First-principles data

| compound | space group | case | functional | remark | result | experiment |
|---|---|---|---|---|---|---|
| CaAu4Ag2 | I4/mmm | - | HLE17 | - | density of states N(E) averaged over approximately E_F ± 0.2 eV 0.291 states/eV per atom | - |
| Ce2Li2O2TeS | Imma | - | HSE06 hybrid DFT | - | maximum atom-resolved spin moment 0.964 μ_B | - |
| Cu2HPSe4 | P1 | - | r2SCAN meta-GGA | - | cell volume per atom 19.8 Å3/atom | - |
| dimorphite (As4S3) | - | under biaxial strain of +0.5% in the (001) plane | rev-vdW-DF2 | - | theoretical smallest direct gap 1.686 eV | - |
| Ba3GeO | Pm-3m | - | DFT (PBEsol) | - | aggregate compressional wave velocity V_P 3.792 km/s; polycrystalline transverse sound velocity 2.241 km/s; Debye temperature from elastic constants 237.0 K | - |
| ordered In0.6Al0.4P | R3m | - | DD-r2SCANH | - | theoretical smallest direct gap 2.204 eV | In0.6Al0.4P (alloy, P63mc): band gap = 2.23 eV (nanostructure, 300 K, photoluminescence) |
| RuNi3GeSi3 | R3 | - | MACE-MPA-0 (machine-learned potential) | - | second-order elastic constant C44 69.26 GPa; Poisson's ratio ν_H in the Hill approximation 0.336; aggregate compressional wave velocity V_P 6.016 km/s; polycrystalline transverse sound velocity 2.992 km/s; Debye temperature from elastic constants 435.4 K | - |
| Li3PO4 | I-42m | - | HSE06 hybrid DFT | - | theoretical E_g 8.00 eV | Li3PO4 (Pnma): optical gap = 8.16 eV (single crystal, 293 K, optical absorption edge at K = 100 cm-1) |
| MoFeIr2 | Pmmm | same cell size and shape as CrFeIr2 | SevenNet-0 (machine-learned potential) | - | K_0 352 GPa | - |
| CsFeI3 | P63/mmc | FM | HSE06 hybrid DFT | - | unit cell dimension a 8.308 angstrom; cell parameter along the c axis 6.906 angstrom; theoretical density 4.581 g/cc; avg. NN distance r_NN 3.122 angstrom | - |
| ZrGa | Cmcm | same cell size and shape as ZrSi | r2SCAN meta-GGA | - | theoretical E_g 0.00 eV | - |
| RhNiSi3Ge | P21/m | - | PET-OMat-S (machine-learned potential) | - | polycrystalline transverse sound velocity 1.967 km/s; Debye temperature from elastic constants 270.1 K | - |
| C8H12S4 | P-1 | at 1 gigapascals | DFT-LDA | - | theoretical smallest direct gap 1.327 eV | - |
| Fe5Ga2Ge | I4/mmm | - | MACE-MPA-0 (machine-learned potential) | - | G_VRH 53.71 GPa; VRH-averaged elastic modulus E 143.5 GPa; second-order elastic constant C11 252.3 GPa; second-order elastic constant C12 73.13 GPa; second-order elastic constant C13 134.1 GPa; second-order elastic constant C33 147.9 GPa | - |
| MgSnF6 | P-31c | - | SevenNet-0 (machine-learned potential) | - | G_VRH 28.37 GPa; VRH-averaged elastic modulus E 64.39 GPa; second-order elastic constant C11 50.22 GPa; second-order elastic constant C12 7.32 GPa; second-order elastic constant C13 19.53 GPa; second-order elastic constant C33 87.14 GPa | - |
| Fe2PtNi9 | Cmmm | - | MACE-MPA-0 (machine-learned potential) | - | lowest ω_opt(Γ) (< 0 if imaginary) 90.43 cm^-1 | - |
| W2Hf3C5 | R-3m | - | r2SCAN-L | doubtful: it includes the strain energy of another functional's geometry | heat of formation -0.60 eV per atom | - |
| ZrMnIr | Imma | - | PBEsol+DMFT | - | maximum PM-phase persistent d-shell moment 1.851 μ_B; max. instantaneous d moment 2.637 μ_B; quasi-particle mass in units of the bare band mass 2.973 | - |
| SrCoNiP2 | C2 | - | DFT (PBEsol) | - | heat of formation -0.87 eV per atom | - |
| Ag4Co | Ibam | - | HSE06 hybrid DFT | doubtful: it includes the strain energy of another functional's geometry | heat of formation 0.19 eV per atom | - |
| Pd2Co3Ni2 | R3m | - | r2SCAN meta-GGA | - | heat of formation 0.09 eV per atom | - |
| C10F4N4S4 | P21/c | - | HSE06+D3(BJ) | - | theoretical smallest direct gap 2.144 eV | - |
| A15 Nb3Sb | - | uniaxial [001] strain of +1% | DFT (PBEsol) | - | density of states N(E) averaged over approximately E_F ± 0.2 eV 0.576 states/eV per atom; strain energy E_s 1.454 meV atom⁻¹; stress along the uniaxial loading direction (positive for tension) 2.821 GPa | - |
| Ag3CuSe2 | Ibam | - | HSE06 hybrid DFT | doubtful: it includes the strain energy of another functional's geometry | ΔE (vs. R32 phase) 19.47 meV atom⁻¹ | - |
| SrSiVSbO8 | P3 | - | DFT (PBEsol) | - | heat of formation -2.24 eV per atom | - |
| As2O3 | R3m | uniaxial ε_[1-100] = -3%, ε_⊥ = 0 | DFT-LDA | doubtful: it relaxed to a cell whose proportions differ from the given one's by over 8% | theoretical E_g 2.40 eV | unstrained As2O3 (phase not stated): band gap = 4.0 eV (approximate value) |
| Fe3Co3Ni4 | P3m1 | - | HSE12s | - | theoretical E_g 0.00 eV | - |
| Fe5Al3 | Cmmm | uniaxial [001] strain of +1.5% | BEEF-vdW | - | density of states N(E) averaged over approximately E_F ± 0.2 eV 1.149 states/eV per atom; spin polarization P close to the Fermi level -62.39 %; maximum atom-resolved spin moment 2.497 μ_B | - |
| YTaN2O | P4mm | - | SevenNet-l3i5+D3(BJ) (machine-learned potential) | without LO-TO splitting | top zone-centre optical mode 695 cm^-1 | - |
| GePb3 | Pmmn | - | DFT (PBEsol) | - | heat of formation 0.28 eV per atom | - |
| CuLaPd | P-62m | - | r2SCAN meta-GGA | - | heat of formation -0.54 eV per atom | - |
| CsCl-type IrAl | - | uniaxial [001] strain of -0.75% | HSE06 hybrid DFT | - | strain energy E_s 0.487 meV atom⁻¹; stress along the uniaxial loading direction (positive for tension) -2.151 GPa | - |